Formula & Symmetry & Case & Theory & Remark & Result & observed \\
\hline
rhombohedral In$_2$SeS & R3m, rhombohedral & - & LDA & doubtful: it includes the strain energy of another functional's geometry & formation energy from the elements -0.53 eV per atom & - \\
rhombohedral YInSSe$_2$ & R3m, rhombohedral & sheet, thickness of 3 layers & PBE+D3(BJ) & - & cleavage energy 0.39 J m-2 & - \\
Ge7Si & R3m & neutral Ge vacancy (site 3 of 7), 32-atom cell & GFN1-xTB (tight binding) & - & computed energy of the lowest unoccupied state relative to the highest occupied state 0.000 eV & - \\
B1 MgS & - & (110) surface, 7.3 Å thick layer & PW91 & doubtful: it includes the strain energy of another functional's geometry & surface formation energy 0.85 J m-2 & - \\
monoclinic CdBiS$_2$Br & C2/m, monoclinic & - & revPBE & - & atomic volume 27.3 Å3/atom & volume = 24.94 Å³/atom (293 K, diffraction) \\
orthorhombic TaNbAsP & Imm2, orthorhombic & (010) surface, 3.4 Å thick layer & PBE & - & electron affinity 4.74 eV & - \\
trigonal Ga$_3$SbAs$_2$ & P3m1, trigonal & - & LDA & - & computed energy gap 0.00 eV & - \\
monoclinic Pb$_5$Sn$_2$S$_4$Se$_3$ & C2, monoclinic & phosphorus substitutional on sulfur (P$_{S}$) (site 1 of 4), 1 out of 8 & PBEsol & - & ΔE$_{sub}$ 1.31 eV & - \\